Calculated properties

With r2SCAN+rVV10, we obtain for WTa2Se6 [P-6m2, no. 187] a density ρ of 8.397 g/cc, an average nearest-neighbor distance of 2.576 Å, a length of lattice vector a of 3.406 Å, a c lattice constant of 20.06 Å and an avg. NN distance at the Ta site (6 neighbors) of 2.586 Å.
With DFT-PBEsol, we obtain for FeCoPt [Pnma, no. 62] a density ρ of 13.80 g/cc, an average nearest-neighbor distance of 2.538 Å, a length of lattice vector a of 4.479 Å, a unit-cell parameter b of 4.208 Å, a c lattice constant of 7.910 Å and an avg. NN distance at the Pt site (12 neighbors) of 2.613 Å.
Calculations on D019 MoCo3 with DFT-PBEsol yield a density ρ of 10.22 g/cc, an average nearest-neighbor distance of 2.462 Å, a length of lattice vector a of 5.039 Å, a c lattice constant of 4.029 Å and an avg. NN distance at the Co site (12 neighbors) of 2.498 Å. Measurements on it find a = 5.125, c = 4.112 Å (diffraction).
With DFT-PBEsol, we obtain for LaAl4ScO9 [Cm, no. 8] a density ρ of 4.537 g/cc, an average nearest-neighbor distance of 1.887 Å, a length of lattice vector a of 13.79 Å, a unit-cell parameter b of 3.011 Å, a c lattice constant of 7.919 Å and a β (conventional cell) of 104.1 °.
With DFT-PBEsol, we obtain for MnCo [Pm-3m, no. 221] (+3% [001] uniaxial strain) a density ρ of 8.449 g/cc, an average nearest-neighbor distance of 2.441 Å, a shortest Co nearest-neighbour distance of 2.441 Å, a longest Co–neighbour distance in the first coordination sphere of 2.441 Å and an average strain perpendicular to the loading direction of -0.978 %.
With DFT-PBEsol, we obtain for CaZnO2 [Pmmn, no. 59] a density ρ of 4.926 g/cc, an average nearest-neighbor distance of 2.167 Å, a length of lattice vector a of 3.173 Å, a unit-cell parameter b of 4.651 Å, a c lattice constant of 6.281 Å and an avg. NN distance at the Ca site (6 neighbors) of 2.326 Å.
With DFT-PBEsol, we obtain for Li2GaMnSe4 [P2/m, no. 10] (opposite spins on successive (010) layers) a density ρ of 5.115 g/cc and an average nearest-neighbor distance of 2.580 Å.
Calculations on LiNaTa2Se6 [Amm2, no. 38] with DFT-r2SCAN yield a density ρ of 4.174 g/cc, an average nearest-neighbor distance of 2.468 Å, a length of lattice vector a of 8.038 Å, a unit-cell parameter b of 7.410 Å, a c lattice constant of 11.56 Å and an average distance from the Se site to the atoms in its nearest-neighbour shell of 2.542 Å.
Calculations on CsHg4Bi3 [P4/mmm, no. 123] with DFT-r2SCAN yield a density ρ of 9.589 g/cc, an average nearest-neighbor distance of 3.176 Å, a length of lattice vector a of 5.678 Å, a c lattice constant of 8.390 Å and an avg. NN distance at the Hg site (9 neighbors) of 3.493 Å.
Calculations on LiMgSeH [R-3m, no. 166] with DFT-HSE06 yield a density ρ of 2.520 g/cc, an average nearest-neighbor distance of 2.201 Å, a length of lattice vector a of 3.962 Å, a c lattice constant of 32.34 Å and an average distance from the Mg site to the atoms in its nearest-neighbour shell of 1.819 Å.
Calculations on Pb2Cd3S3Se2 [R3m, no. 160] with DFT-HSE06 yield a density ρ of 5.452 g/cc, an average nearest-neighbor distance of 2.669 Å, a length of lattice vector a of 4.304 Å, a c lattice constant of 57.28 Å and an avg. NN distance at the Pb site (4 neighbors) of 2.866 Å.
With DFT-r2SCAN, we obtain for L12 TiPt3 [Pm-3m, no. 221] (-1% [001] uniaxial strain) a density ρ of 17.49 g/cc, an average nearest-neighbor distance of 2.764 Å, a shortest Ti nearest-neighbour distance of 2.764 Å, a longest Ti–neighbour distance in the first coordination sphere of 2.783 Å and an average strain perpendicular to the loading direction of 0.364 %.
Calculations on Pb3Hg5Se8 [P3m1, no. 156] with DFT-r2SCAN yield a density ρ of 7.089 g/cc, an average nearest-neighbor distance of 2.735 Å, a length of lattice vector a of 4.394 Å, a c lattice constant of 31.61 Å and an average distance from the Se site to the atoms in its nearest-neighbour shell of 2.765 Å.
With DFT-r2SCAN, we obtain for Na2AgBiS4 [P-42c, no. 112] (P-4 configuration, 67% heteroatomic pairs) a density ρ of 3.711 g/cc, an average nearest-neighbor distance of 2.553 Å, a length of lattice vector a of 6.229 Å and a c lattice constant of 11.33 Å.
With DFT-HSE06, we obtain for PbVO2H [P4/mmm, no. 123] a density ρ of 8.296 g/cc, an average nearest-neighbor distance of 2.079 Å, a length of lattice vector a of 3.956 Å, a c lattice constant of 3.724 Å and an avg. NN distance at the Pb site (12 neighbors) of 2.743 Å.
With DFT-PBEsol, we obtain for MgHg3Se3Te [Amm2, no. 38] a density ρ of 6.917 g/cc, an average nearest-neighbor distance of 2.661 Å, a length of lattice vector a of 4.394 Å, a unit-cell parameter b of 8.758 Å, a c lattice constant of 12.36 Å and an avg. NN distance at the Hg site (4 neighbors) of 2.703 Å.
With DFT-HSE06, we obtain for Mg2CuGaSe4 [C2] a density ρ of 4.271 g/cc and an average nearest-neighbor distance of 2.466 Å.
With DFT-HSE06, we obtain for In3AlSb4 [Pmm2, no. 25] a density ρ of 5.321 g/cc and an average nearest-neighbor distance of 2.753 Å.
Calculations on CsTaCl3 [P63/mmc, no. 194] with DFT-PBEsol yield a density ρ of 5.290 g/cc, an average nearest-neighbor distance of 2.724 Å, a length of lattice vector a of 7.665 Å, a c lattice constant of 5.185 Å and an avg. NN distance at the Ta site (6 neighbors) of 2.551 Å.
Calculations on NbNi3Si2 [C2/m, no. 12] with DFT-r2SCAN yield a density ρ of 7.263 g/cc, an average nearest-neighbor distance of 2.293 Å, a length of lattice vector a of 14.79 Å, a unit-cell parameter b of 3.600 Å, a c lattice constant of 8.817 Å and a β (conventional cell) of 108.1 °.
Calculations on V2Ni [I4/mmm, no. 139] with DFT-r2SCAN yield a density ρ of 7.170 g/cc, an average nearest-neighbor distance of 2.527 Å, a length of lattice vector a of 2.978 Å, a c lattice constant of 8.388 Å and an avg. NN distance at the Ni site (8 neighbors) of 2.528 Å.
With rVV10, we obtain for AsOF [P21] a density ρ of 3.731 g/cc, an average nearest-neighbor distance of 1.833 Å, a length of lattice vector a of 3.960 Å, a unit-cell parameter b of 4.494 Å, a c lattice constant of 5.525 Å and a β (conventional cell) of 95.64 °.
With DFT-r2SCAN, we obtain for SiO2 [I41/amd, no. 141] (anatase-type starting geometry) a density ρ of 3.898 g/cc, an average nearest-neighbor distance of 1.757 Å, a length of lattice vector a of 3.490 Å, a c lattice constant of 8.406 Å and a smallest separation between any silicon atom and another atom of 1.757 Å. In the lab, SiO2 (amorphous, fused quartz glass) shows a density of 2.2 g/cm³ (293 K).
Calculations on Li2YbErF8 [I-4, no. 82] with DFT-PBEsol yield a density ρ of 6.092 g/cc, an average nearest-neighbor distance of 1.946 Å, a length of lattice vector a of 5.121 Å, a c lattice constant of 10.52 Å and an avg. NN distance at the Er site (8 neighbors) of 2.255 Å.